First-principles data

wurtzite GaP (space group P63mc) (-0.8% uniaxial strain along [0001]) was studied in MACE-MPA-0 (machine-learned potential), where its cell volume per atom equals 20.9 Å3/atom. In the lab, unstrained GaP (F-43m) shows a volume of 20.24 Å³/atom (diffraction).